DFT results

PBE run on α-lanthanum carbide finished: mean atomic volume = 17 Å³/atom [expt.: volume 16.95 Å³/atom (diffraction)]
PBE run on Ta2Ga3 (P4/m) finished: mean atomic volume = 17 Å³/atom
r2SCAN+rVV10 run on PbSnSTe (Cm) finished: mean atomic volume = 29 Å³/atom
PBEsol run on LaWB4 (Cmmm) finished: mean atomic volume = 11 Å³/atom
MACE-MPA-0 (machine-learned potential) run on Bi2RuFeO6 (R3) finished: mean atomic volume = 13 Å³/atom
PET-OMat-S (machine-learned potential) run on Pd5Pt3 (I4/mmm) finished: mean atomic volume = 15 Å³/atom
PBEsol run on Nb3MoCo2 (Fmm2) finished: mean atomic volume = 15 Å³/atom
PBEsol run on 2H-indium monoarsenide finished: mean atomic volume = 28 Å³/atom [expt.: InAs (F-43m): volume 27.79 Å³/atom (diffraction)]
r2SCAN run on bct indium metal finished: mean atomic volume = 26 Å³/atom [expt.: volume 25.49 Å³/atom (diffraction)]
r2SCAN+D3(BJ)-ATM run on HfZr2TiO8 (I-4) finished: mean atomic volume = 11 Å³/atom
revPBE+D3(BJ) run on Hg2TeSe (P-4m2) finished: mean atomic volume = 32 Å³/atom
SevenNet-0+D3(BJ) (machine-learned potential) run on BiSbTe3 (P2/m) finished: mean atomic volume = 32 Å³/atom
PBE run on MgZrO3 (R3c) finished: mean atomic volume = 12 Å³/atom
MACE-MPA-0 (machine-learned potential) run on AlIn2GaN2As2 (P2) finished: mean atomic volume = 19 Å³/atom
PBEsol run on Ca2NH (dicalcium nitride hydride) (P-3m1) finished: mean atomic volume = 16 Å³/atom [expt.: Ca2NH (Fd-3m): volume 16.28 Å³/atom (293 K, diffraction)]
PBE run on BaPb (P21/m) finished: mean atomic volume = 42 Å³/atom
MACE-MPA-0 (machine-learned potential) run on Pb2STe (Pmm2) finished: mean atomic volume = 33 Å³/atom
GFN1-xTB (tight binding) run on GaAl5AsP5 (Pmm2) finished: mean atomic volume = 22 Å³/atom
MACE-MPA-0 (machine-learned potential) run on HgInAlO4 (Cm) finished: mean atomic volume = 13 Å³/atom
r2SCAN run on fcc yttrium finished: mean atomic volume = 33 Å³/atom [expt.: Y (P63/mmc): volume 33.18 Å³/atom (diffraction)]
PET-OMat-S (machine-learned potential) run on In4Se3S (Pm-3m) finished: mean atomic volume = 25 Å³/atom
SevenNet-0 (machine-learned potential) run on TiVO4 (Cmmm) finished: mean atomic volume = 11 Å³/atom
PBEsol run on cubic aluminium trifluoride finished: mean atomic volume = 12 Å³/atom [expt.: AlF3 (R-3c): volume 10.90 Å³/atom (diffraction)]
PBE run on α-CsPbI3 (Pm-3m) finished: mean atomic volume = 53 Å³/atom [expt.: CsPbI3 (Pnma): volume 47.46 Å³/atom (295 K, diffraction)]